DFT results

Q: What does PET-MAD-S 1.6 (machine-learned potential) give for Hg$_{2}$GeSiAs$_{4}$ [No. 121] (keeping the Cd$_{2}$GeSiAs$_{4}$ lattice) (remark: without LO-TO splitting)?
A: The highest Γ-point phonon frequency is 372 cm^-1.

Task: estimate the HSE06 result for ScAgAlSn [No. 47] (keeping the ScAgGaSn lattice) (remark: without LO-TO splitting).
Answer: highest Γ-point phonon frequency 272 cm^-1

Task: estimate the rVV10 result for NbPt$_{2}$S$_{6}$ [No. 12] (remark: without LO-TO splitting).
Answer: highest Γ-point phonon frequency 328 cm^-1

Q: What does PET-MAD-S 1.6 (machine-learned potential) give for BaLa$_{2}$Cd [No. 99] (remark: without LO-TO splitting)?
A: The highest Γ-point phonon frequency is 103 cm^-1.

Q: What does r2SCAN give for KIF$_{2}$ [No. 194] ((10$\bar{1}$0) biaxial strain, ε = -3%) (remark: without LO-TO splitting)?
A: The highest Γ-point phonon frequency is 477 cm^-1.

Q: What does r2SCAN give for Hg$_{4}$SSe$_{3}$ [No. 115] (remark: without LO-TO splitting)?
A: The highest Γ-point phonon frequency is 229 cm^-1.

Task: estimate the LDA result for Ag$_{2}$CdGeSe$_{2}$Te$_{2}$ [No. 5] (remark: without LO-TO splitting).
Answer: highest Γ-point phonon frequency 252 cm^-1

Task: estimate the MACE-MPA-0 (machine-learned potential) result for Hf$_{3}$NbCN$_{3}$ [No. 47] (remark: without LO-TO splitting).
Answer: highest Γ-point phonon frequency 568 cm^-1

Q: What does PBEsol give for Au$_{2}$ZnSiSe$_{2}$S$_{2}$ [No. 5] (keeping the Ag$_{2}$ZnSiSe$_{2}$S$_{2}$ lattice) (remark: without LO-TO splitting)?
A: The highest Γ-point phonon frequency is 470 cm^-1.

Measurements on Sb2Te (P-3m1) find a highest zone-centre phonon of 162 cm⁻¹ (film, Raman at room temperature).
Q: What does rVV10 give for hexagonal Sb$_{2}$Te [No. 164] ((10$\bar{1}$0) biaxial strain, ε = +0.75%) (remark: without LO-TO splitting)?
A: The highest Γ-point phonon frequency is 162 cm^-1.

Q: What does PET-MAD-S 1.6 (machine-learned potential) give for MoP$_{2}$ [No. 36] ((100) biaxial strain, ε = -1%) (remark: without LO-TO splitting)?
A: The highest Γ-point phonon frequency is 497 cm^-1.

Q: What does PET-OMat-S (machine-learned potential) give for TaNb$_{5}$N$_{6}$ [No. 189] (remark: without LO-TO splitting)?
A: The highest Γ-point phonon frequency is 643 cm^-1.